Simulation summary

Task: estimate the SevenNet-0 (machine-learned potential) result for ilmenite-type magnesium titanate.
Answer: mean atomic volume 10.5 Å^3/atom
Experiment gives it a volume of 10.25 Å³/atom (diffraction).

Q: What does MACE-MPA-0 (machine-learned potential) give for La2LuAlO6 in R3?
A: The heat of formation is -3.42 eV/atom.

Task: estimate the SevenNet-l3i5 (machine-learned potential) result for Sc2InGaO6 in P-6m2 (remark: without LO-TO splitting).
Answer: highest Γ-point phonon frequency 677 cm^-1

Task: estimate the PBE+D3(BJ) result for wurtzite silicon carbide (initial structure: wurtzite) (remark: doubtful: it includes the strain energy of another functional's geometry).
Answer: E − E(Pmma) -789.0 meV/atom

Q: What does PBE+D2 give for hexagonal zinc silicon nitride in P-6m2, No. 187?
A: The theoretical E_g is 0.00 eV.

Task: estimate the GGA-PBEsol result for half-Heusler IrMnSb in F-43m, No. 216 (+0.75% biaxial strain parallel to (111)).
Answer: a 6.045 Å, crystallographic density D_x 11.10 g/cc, average nearest-neighbour interatomic distance 2.603 Å, distance from manganese to the closest atom in its first coordination shell 2.598 Å, d_max from Mn to its first coordination shell 2.624 Å and strain along the (111) plane normal -0.790 %
When unstrained IrMnSb (C1_b half-Heusler, F-43m) is measured, a = 6.164 Å (298 K).

Q: What does HSE06@PBE give for an isolated sheet of HfSn2S4Se2 (in-plane ε_xx = ε_yy = +2.4%)?
A: The theoretical E_g is 1.45 eV.

Task: estimate the PET-OMAD-S (machine-learned potential) result for cubic HgAl2Se4 in Fd-3m, No. 227 (remark: without LO-TO splitting).
Answer: highest Γ-point phonon frequency 379 cm^-1

Q: What does GGA-PBE give for tetragonal Ga4Al2P3Sb3 in P-4m2, No. 115 (ε_[110] = -2.4%, uniaxial)?
A: The average lateral strain is 0.762 %.

Task: estimate the HSE result for a sheet of GeSe (-3% biaxial strain in its plane) (remark: doubtful: the k-points may have missed a band edge, or a crossing of bands).
Answer: theoretical E_g 0.77 eV

Q: What does GGA-PBE give for orthorhombic SnSi3 in Fmm2, No. 42 (-0.75% biaxial strain parallel to (010)) (remark: without LO-TO splitting)?
A: The highest Γ-point phonon frequency is 471 cm^-1.

Task: estimate the AM05 result for orthorhombic Pb2SbNbO6 in Amm2, No. 38.
Answer: theoretical lowest direct bandgap 0.631 eV

Task: estimate the GGA-PBEsol result for Hf2GeSiO8 in I-4 (-1.2% biaxial strain in the (110) plane) (remark: doubtful).
Answer: directionally averaged hole effective mass (harmonic mean) 1.429 m_0

Task: estimate the r²SCAN result for rhombohedral Ga4NP3 in R3m, No. 160.
Answer: heat of formation -0.36 eV/atom

Q: What does GGA-PBE give for hexagonal TmCo9In2 in P6_3/mmc, No. 194?
A: The heat of formation is -0.02 eV/atom.

Task: estimate the PET-OMat-S (machine-learned potential) result for Pt3NiGe2Si2 in Pm (+1.2% uniaxial strain along [001]).
Answer: E(ε) − E(0) 0.856 meV/atom and longitudinal stress in uniaxial tension (+) or compression (−) 1.416 GPa